Simulation summary

Cr on the Y site in M-YTaO4 (C2/c, no. 15) (1/4 substitution) was studied in PBEsol, where its substitution energy equals 6.43 eV.

The (010) surface plane of Ti-Ru-Al compound TiRu3Al2 (Cmmm, no. 65) (t_film = 19.0 Å) was studied in HSE06, where its computed band gap equals 0.00 eV.

Within PBEsol, As on the Te site in K2 Na2 Se1 Te1 (P4mm, no. 99) (1/8 substitution) is found to have a net spin moment of the cell of 1 μB and a largest spin moment on one atom of 0.508 μB.

The (10-10) surface plane of calcium copper arsenide CaCuAs (P-62m, no. 189) (t_film = 17.5 Å) was studied in r2SCAN+D4 (remark: doubtful), where its work function equals 2.37 eV.

Within r2SCAN, the (100) surface plane of Mg-Sc-Hf compound MgScHf (P4/nmm, no. 129) (t_film = 6.3 Å) is found to have a work function of 3.41 eV.

Within LDA, Nb4WGe3 (I4/mcm) is found to have a density of states within about 0.4 eV of the Fermi level of 0.564 states/eV per atom.

Cu on the Zn site in Ag2 O4 Si1 Zn1 (Pc, no. 7) (1/4 substitution) was studied in PBEsol, where its net spin moment of the cell equals 1 μB and its largest spin moment on one atom equals 0.469 μB.

Se on the O site (site 1 of 3) in calcium vanadium oxide CaV2O6 (C2/m, no. 12) (1/36 substitution) was studied in PBEsol, where its substitution energy equals 3.27 eV.

A neutral O vacancy (next to 1 V) in VNbW2O10 (P4mm) (28-atom cell) was studied in r2SCAN, where its mean outward shift of the defect site's first shell of neighbours equals 0.675 Å and its largest shift of a host atom equals 0.675 Å.

Within r2SCAN+SOC, Au (I4/mmm, no. 139) is found to have a density of states within about 0.4 eV of the Fermi level of 0.280 states/eV per atom.

the Ta-W-Mo compound TaW4Mo5 (P4/mmm, no. 123) was studied in EAM (force field), where its volume equals 16.0 Å³/atom.

Within r2SCAN, As on the N site in Mo1 N1 Na5 O4 (Cmcm, no. 63) (1/4 substitution) is found to have a computed widest gap near the Fermi level of 2.168 eV and a computed gap between filled and empty levels of 2.168 eV.

the (010) ordered Hf0.5Zr0.5N surface (C2/m, no. 12) (t_film = 4.7 Å) was studied in r2SCAN, where its mean distance to the nearest neighbour equals 2.102 Å, its distance between the film's outermost nuclei equals 3.019 Å and its shortest distance between two atoms equals 2.033 Å.

Within r2SCAN+SOC, the scandium indium gallium nitride Sc2In2GaN5 (C2/m, no. 12) is found to have a computed smallest direct gap of 1.995 eV.

Experiment gives undoped MgSiO3 (enstatite, Pbca) a band gap of 8.8 eV (300 K, normal-incidence specular reflectance). Ti on the Si site in MgSiO3 ilmenite (1/14 substitution) was studied in HSE06, where its computed widest gap near the Fermi level equals 5.664 eV and its computed gap between filled and empty levels equals 5.664 eV.

N on the C site in C1 P1 Sc3 (Cmcm, no. 63) (1/6 substitution) was studied in r2SCAN, where its lattice constant a equals 3.514 Å, its lattice constant b equals 11.04 Å, its lattice constant c equals 8.508 Å, its mean distance from the doped site to its 6 nearest neighbours equals 2.274 Å and its change in volume per atom equals -0.856 %.

Within PBEsol, the (0001) surface of IrCu2 (P-3m1) (6.3 Å film) is found to have a computed band gap of 0.00 eV.

Within LC-ωPBE, C1 Ge1 Si1 Sn1 (I2_12_12_1, no. 24) is found to have a computed widest gap near the Fermi level of 5.362 eV and a computed gap between filled and empty levels of 5.362 eV.

Within PBEsol, the (001) surface plane of ferropseudobrookite (FeTi2O5) (t_film = 20.0 Å) is found to have a computed band gap of 0.00 eV.

the Sr-Eu-Mg-Bi compound Sr3EuMg4Bi8 (Amm2, no. 38) was studied in PBEsol, where its highest zone-centre vibration of the computed cell equals 265.9 cm⁻¹, its largest spin moment on one atom equals 6.843 μB and its energy of mixing from EuMgBi2 and SrMgBi2 in the I4/mmm structure equals 1.906 meV/atom.

Within r2SCAN, the Mg-Ir-Zn compound Mg6IrZn (I4/mmm, no. 139) is found to have a formation energy of -0.16 eV/atom.

Within r2SCAN+D3(BJ)-ATM, the Ca-Sc-Zn compound CaSc2Zn9 (C2/m, no. 12) is found to have a density of states within about 0.4 eV of the Fermi level of 0.522 states/eV per atom.

Within rVV10, a 2D sheet of H2 S2 Se1 Th2 (R-3m, no. 166) (1-layer slab) is found to have an electron effective mass of 0.71 m_e.

The (10-10) surface plane of Ag-Al compound Ag5Al (P-62m, no. 189) (t_film = 8.6 Å) was studied in PBEsol, where its work function equals 4.42 eV.

Within r2SCAN, the yttrium zirconium nitride YZr2N3 (P-3m1, no. 164) is found to have a density of states within about 0.4 eV of the Fermi level of 0.280 states/eV per atom.

Within r2SCAN, the yttrium scandium aluminum nitride YSc2AlN4 (C2/m, no. 12) is found to have a lattice constant a of 10.58 Å, a lattice constant b of 3.188 Å and a lattice constant c of 5.576 Å.

Within optPBE-vdW, the neutral Pt vacancy (site 2 of 4) in Pt-Zn-In compound Pt9Zn2In (P4/mmm, no. 123) (24-atom cell, chemical potentials of the pure elements) (remark: doubtful: it includes the strain energy of another functional's geometry) is found to have a formation energy of 0.86 eV.

Within r2SCAN, the neutral Se vacancy (site 2 of 2) in Pb1 S1 Se1 Sn1 (Cm, no. 8) (36-atom cell, chemical potentials of the pure elements) (remark: doubtful) is found to have a formation energy of 2.14 eV.

Within PBEsol, a neutral Pt-on-Ni antisite defect (site 1 of 2) in platinum nickel germanide PtNi6Ge (P-6m2, no. 187) (24-atom cell, chemical potentials of the pure elements) is found to have a formation energy of 0.16 eV.

Within PBEsol, a neutral Hf self-interstitial in hafnium niobium carbide HfNb5C4 (P-1, no. 2) (30-atom cell, chemical potentials of the pure elements) (remark: doubtful: it relaxed to a cell whose proportions differ from the given one's by over 8%) is found to have a formation energy of 4.73 eV.

ordered NbAs0.5P0.5 (Cm, no. 8) was studied in r2SCAN, where its mean distance from Nb to its 6 nearest neighbours equals 2.585 Å.

In experiments on undoped V2O5 (orthorhombic alpha-V2O5, Pmmn), the optical gap is 2.47 eV (powder, UV-Vis absorption). Within HSE06, Rh on the vanadium site in α-V2O5 (1/8 substitution) is found to have a computed widest gap near the Fermi level of 2.842 eV, a computed gap between filled and empty levels of 2.842 eV, a net spin moment of the cell of 2 μB and a largest spin moment on one atom of 0.930 μB.